formula & space group & system & functional & atomic volume [Å³ per atom] & experimental value \\
\hline
GaBiS$_{2}$ & P2/c & - & GGA-PBEsol & 22.2 & - \\
TiCuZnIn & Pmmm & - & r²SCAN & 15.9 & - \\
beta-Mg$_{2}$Si & - & - & B3LYP & 21.5 & volume = 21.22 Å³/atom (diffraction) \\
Al$_{6}$IrNiRh$_{4}$ & I4/mmm & - & PET-OMat-S (machine-learned potential) & 13.4 & - \\
Ca2AuSi & Fm-3m & - & GGA-PBEsol & 22.5 & - \\
HfMoB$_{4}$ & Immm & - & r2SCAN+D3(BJ)-ATM+SOC & 9.2 & - \\
Cd$_{2}$HgSeTeS & C2 & - & HSE & 29.8 & - \\
YCu$_{3}$Ge & P4mm & - & PET-MAD-S 1.6 (machine-learned potential) & 16.2 & - \\
ordered Mg$_{0.2}$Cd$_{0.2}$Zn$_{0.6}$S & R3m & - & r²SCAN & 21.3 & - \\
HfV2C2 & R-3m & - & PET-OMAD-S (machine-learned potential) & 11.3 & - \\
Ti2V2W3 & R-3m & - & HSE & 15.2 & - \\
Ta$_{3}$HfC$_{4}$ & Pmmm & - & DFT-LDA & 11.1 & - \\
VWAl & Cmcm & - & HSE & 14.4 & - \\
TaNi$_{6}$Cd & P4/mmm & - & rev-vdW-DF2 & 12.4 & - \\
rock-salt YSb & Fm$\bar{3}$m & - & GGA-PBEsol & 28.6 & volume = 29.28 Å³/atom (diffraction) \\
ordered NaAl$_{0.5}$Ga$_{0.5}$S$_{2}$ & I$\bar{4}$2m & - & GGA-PBEsol & 19.5 & - \\
InAl2GaP2Bi2 & Amm2 & - & r²SCAN & 27.1 & - \\
cubic TiAl$_{3}$ & - & - & EAM (force field) & 17.0 & - \\
Sc2HfN & Immm & - & PET-OMAD-S (machine-learned potential) & 17.4 & - \\
high-temperature BaGeO$_{3}$ & - & - & MACE-MPA-0 (machine-learned potential) & 17.8 & - \\
Ti$_{2}$CrH$_{2}$ & I4/mmm & - & OFR2 & 9.7 & - \\
antiperovskite Y$_{3}$SnC & - & - & r2SCAN-L & 23.2 & - \\
Li$_{3}$TaO$_{4}$ & C2/m & - & r2SCAN+D3(BJ)-ATM & 9.2 & Li3TaO4 (C2/c): volume = 9.43 Å³/atom (293 K, diffraction) \\
Rh$_{2}$IrCu$_{3}$ & Amm2 & - & PET-OMAD-S (machine-learned potential) & 12.6 & - \\
Ta$_{2}$CN & Cmc2$_{1}$ & - & GGA-PBEsol & 10.9 & - \\
Cs$_{2}$P$_{2}$SO$_{5}$ & Imm2 & +1% biaxial strain in the (001) plane & DFT-LDA & 21.6 & - \\
SnGe & Pmma & - & WC & 29.3 & - \\
ilmenite-type CaPbO$_{3}$ & - & - & r²SCAN & 14.5 & - \\
W$_{2}$CSi & Imm2 & - & vdW-DF2 & 13.8 & - \\
Sb$_{4}$AlN$_{5}$ & I$\bar{4}$m2 & - & HSE & 16.7 & - \\
Ti$_{4}$GePN$_{2}$ & P$\bar{6}$m2 & - & r2SCAN-L & 12.5 & - \\
SiC & Imm2 & - & DFT-LDA & 11.2 & SiC (R3m): volume = 10.36 Å³/atom (diffraction) \\